At the vdW-DF3-opt2 level, Hf3Zr3Zn2O2 (Cm) shows an average volume per atom of 16 Å³/atom.
At the HSE06 level, Co<sub>2</sub>MgSi (Immm) shows an average volume per atom of 11 Å³/atom.
At the Stillinger-Weber (force field) level, CdHg<sub>3</sub>Se<sub>2</sub>Te<sub>2</sub> (Cm) shows an average volume per atom of 31 Å³/atom.
According to r2SCAN, scheelite gadolinium vanadate has an average volume per atom of 12 Å³/atom. Experiment gives GdVO4 (I41/amd) a volume of 13.86 Å³/atom (293 K, diffraction).
According to PET-OMat-S (machine-learned potential), Co<sub>2</sub>NiPd<sub>2</sub> (R3m) has an average volume per atom of 13 Å³/atom.
According to r2SCAN, Cr<sub>3</sub>V (Cmcm) has an average volume per atom of 12 Å³/atom.
According to HSE06, InSeO3F (P21/m) has an average volume per atom of 15 Å³/atom.
According to PBEsol, Mo3Al4 (I4/mmm) has an average volume per atom of 15 Å³/atom.
According to MACE-MPA-0 (machine-learned potential), Al<sub>3</sub>In<sub>3</sub>Rb<sub>4</sub> (Imm2) has an average volume per atom of 36 Å³/atom.
At the PET-OMat-S (machine-learned potential) level, NbTa<sub>8</sub>V<sub>5</sub> (Pm) shows an average volume per atom of 17 Å³/atom.
According to PBEsol, HfN<sub>2</sub>Ti (Pmmn) has an average volume per atom of 10 Å³/atom.
At the MEAM (force field) level, A15 chromium shows an average volume per atom of 13 Å³/atom. In experiments on Cr (Im-3m), the volume is 11.99 Å³/atom (diffraction).
At the HSE06 level, Hg2GeTe4 (Fmm2) shows an average volume per atom of 35 Å³/atom.
At the r2SCAN+D3(BJ) level, ZrSi3S8 (P-3m1) shows an average volume per atom of 19 Å³/atom.
According to SevenNet-0 (machine-learned potential), InNTi<sub>3</sub> (R-3m) has an average volume per atom of 15 Å³/atom.
At the PBEsol level, Ag<sub>3</sub>CuSe<sub>8</sub>Zn<sub>2</sub>Zr<sub>2</sub> (C2) shows an average volume per atom of 24 Å³/atom.
At the r2SCAN level, ScHfCo2 (P4/mmm) shows an average volume per atom of 16 Å³/atom.
At the rMS-RPBEl level, Cr<sub>3</sub>Cs<sub>2</sub>KTe<sub>6</sub> (C2/m) shows an average volume per atom of 33 Å³/atom.
According to LDA, Al<sub>2</sub>B<sub>3</sub>GaN<sub>6</sub> (P31m) has an average volume per atom of 8 Å³/atom.
At the r2SCAN level, F<sub>2</sub>HTl (I4/mcm) shows an average volume per atom of 15 Å³/atom.
At the PBEsol level, AgTeI (C2/m) shows an average volume per atom of 31 Å³/atom.
At the SevenNet-0 (machine-learned potential) level, AgCaCu<sub>3</sub>Ni (Cm) shows an average volume per atom of 15 Å³/atom.
At the PBEsol level, As<sub>2</sub>Cs<sub>3</sub>K<sub>3</sub> (R-3m) shows an average volume per atom of 50 Å³/atom.
According to MACE-MPA-0 (machine-learned potential), BaScCuTe2Se (Cmc21) has an average volume per atom of 28 Å³/atom.
At the r2SCAN level, CoNi5Al9 (R3) shows an average volume per atom of 13 Å³/atom.
At the PBEsol+D3 level, Br<sub>2</sub>CsLi (Immm) shows an average volume per atom of 33 Å³/atom.
At the PET-OMat-S (machine-learned potential) level, InScZr<sub>4</sub> (Cmmm) shows an average volume per atom of 23 Å³/atom.
According to PET-OMAD-S+D3(BJ) (machine-learned potential), Al<sub>2</sub>Ga<sub>3</sub>InSSe<sub>5</sub> (Cm) has an average volume per atom of 23 Å³/atom.
According to r2SCAN, V4O2H7F (P1) has an average volume per atom of 10 Å³/atom.
According to r2SCAN+SOC, YScTi2V2Ir4 (C222) has an average volume per atom of 18 Å³/atom.
At the r2SCAN level, Ge<sub>4</sub>Si<sub>3</sub> (C2/m) shows an average volume per atom of 22 Å³/atom.
At the r2SCAN level, CoNi<sub>2</sub>PtRh<sub>4</sub> (Cm) shows an average volume per atom of 13 Å³/atom.